Simulation summary

rock-salt magnesium sulfide (Fm-3m), at 2.5 GPa by PET-OMAD-S (machine-learned potential) (remark: without LO-TO splitting) -> ω_max(Γ) 277 cm⁻¹ [experiment: MgS (Fm-3m) at ambient pressure: highest zone-centre phonon 240 cm⁻¹ (infrared spectroscopy)]
NbCr2Ta3C6 (niobium chromium tantalum carbide) (P3) by DFT-PBE -> average DOS within approximately ±0.4 eV of the Fermi level 0.472 states/eV per atom
Nb2RuNiSi2 (niobium ruthenium nickel silicide) (R-3m) by TPSS (remark: doubtful: it includes the strain energy of another functional's geometry) -> formation enthalpy -0.06 eV per atom
GeSi3C (Cm), +3% biaxial strain in the (001) plane, other dimensions held by GFN1-xTB (tight binding) -> average DOS within approximately ±0.2 eV of the Fermi level 0.045 states/eV per atom